Calculated properties

1. GaAsAl₄N₂P₄ in Cm: DFT-PBEsol volume per atom 17.2 A^3/atom
2. Pt₄Zr₄CN in C2/m, in the Hf₄Zr₄CN lattice: DFT (r2SCAN) mean density of states in a window of roughly ±0.2 eV centred on EF 0.808 states/eV per atom
3. BaSeP₂O₈ in C2/m: BEEF-vdW calculated minimum direct band gap 3.120 eV
4. LaNiPd₃In in R3m: DFT (r2SCAN) calculated band gap Eg 0.00 eV
5. IrAl₈ in I4/mmm, at 20 gigapascals: hybrid DFT (HSE06) calculated band gap Eg 0.00 eV
6. KTaO₃ in R3̄: hybrid DFT (HSE06) calculated minimum direct band gap 6.251 eV, modulus of rigidity (Hill average) 36.18 GPa, E_Hill 94.41 GPa, ΔE (vs. Pm3̄m phase) 20.21 meV/atom, ν_VRH 0.305, polycrystalline longitudinal sound velocity 4.717 km s⁻¹ [lab value: KTaO3 (Pm-3m): smallest direct gap 4.35 eV (single crystal, spectroscopic ellipsometry), shear modulus 124 GPa, Young's modulus 316 GPa, Poisson's ratio 0.27]
7. ordered Hf₀.₅Zr₀.₅O₂ in Cmmm: hybrid DFT (HSE06) calculated band gap Eg 5.34 eV
8. Hg₃GeS₂Se₂ in Cmmm: DFT-PBEsol mean density of states in a window of roughly ±0.2 eV centred on EF 0.283 states/eV per atom
9. ordered Hg₀.₂Zn₀.₈Se₀.₂Te₀.₈ in Cm: CAM-B3LYP calculated band gap Eg 4.07 eV
10. Nb15Co in Cmmm, +0.8% uniaxial strain along [010]: PET-MAD-S 1.6 (machine-learned potential) volume per atom 17.7 A^3/atom
11. Na2SrBe2F8 in R-3m, +2.4% shear strain between [11-20] and [1-100]: DFT (r2SCAN) (remark: doubtful) hole effective mass mh* harmonically averaged over directions 4.959 m_e
12. ordered NaIn₀.₅Ga₀.₅Te₂ in Fmm2: DFT-PBEsol volume per atom 35.6 A^3/atom
13. AlB₂N₃ in P3̄m1: rev-vdW-DF2 volume per atom 10.9 A^3/atom
14. Ta6MoW4Ru in Imm2: r2SCAN+rVV10 volume per atom 16.4 A^3/atom
15. MnRu₄Pb₃ in I4/mmm: hybrid DFT (HSE06) volume per atom 16.8 A^3/atom
16. InAl₂ in P3̄m1, ε_biax = -2% in the (0001) plane: WC (remark: doubtful) strain energy 6.082 meV/atom
17. BaSrZnLaTe₄ in P2/m: DFT-PBEsol E_f -1.23 eV atom⁻¹
18. Co₃Pt₂Ni in P3m1: DFT-PBEsol E_f 0.03 eV atom⁻¹
19. LaIrPdSb2 in P4/nmm, -1.5% uniaxial strain along [001]: vdW-DF-C09 calculated band gap Eg 0.00 eV
20. SrSn₂Te₃ in P3̄m1: DFT (LDA) (remark: without LO-TO splitting) top zone-centre optical mode 148 1/cm
21. Co₄NiAl₃ in P4mm: DFT-PBEsol magnetization M 0.61 μB per atom
22. Ge3Si3N8 in R3, +3% uniaxial strain along [0001]: DFT-PBEsol calculated band gap Eg 2.60 eV
23. B2 CoSi, under biaxial strain of -4.5% in the (001) plane, other dimensions fixed: r2SCAN+rVV10 calculated band gap Eg 0.00 eV
24. La₃CeCu₂O₈ in Amm2, at 6 gigapascals: OFR2 volume per atom 13.2 A^3/atom
25. LaIn₂BiTe₄ in P2/m: DFT (r2SCAN) bulk elastic modulus 29 GPa
26. Co₃Pt₂PdNi₂ in Pmmm, +2.4% axial strain in the [001] direction: DFT-PBEsol (remark: doubtful: two programs disagree under PBEsol) extinction coefficient k at 589 nm 4.802
27. IrTe₆Br₃ in R3̄c: DFT (LDA) volume per atom 29.2 A^3/atom
28. Pt₃Co₃Al₂ in Pmmm: DFT (r2SCAN) mean density of states in a window of roughly ±0.2 eV centred on EF 0.498 states/eV per atom, spin polarization near EF -60.83 %, largest single-site spin moment (m_max) 1.832 μ_B
29. CSe₂ in P4₂/mnm, P41212 starting geometry: rVV10 E_f 0.68 eV atom⁻¹
30. Sc₄AsSb₂Bi in P2/m, at 0.5 gigapascals: DFT (r2SCAN) mean density of states in a window of roughly ±0.2 eV centred on EF 0.142 states/eV per atom
31. Ti4CoAg3 in P4/mmm: r2SCAN+rVV10 magnetization M 0.51 μB per atom
32. PtFe6Ni7 in P4/mmm, at 3 GPa: DFT (r2SCAN) mean density of states in a window of roughly ±0.4 eV centred on EF 0.725 states/eV per atom, spin polarization near EF -56.70 %, largest single-site spin moment (m_max) 2.954 μ_B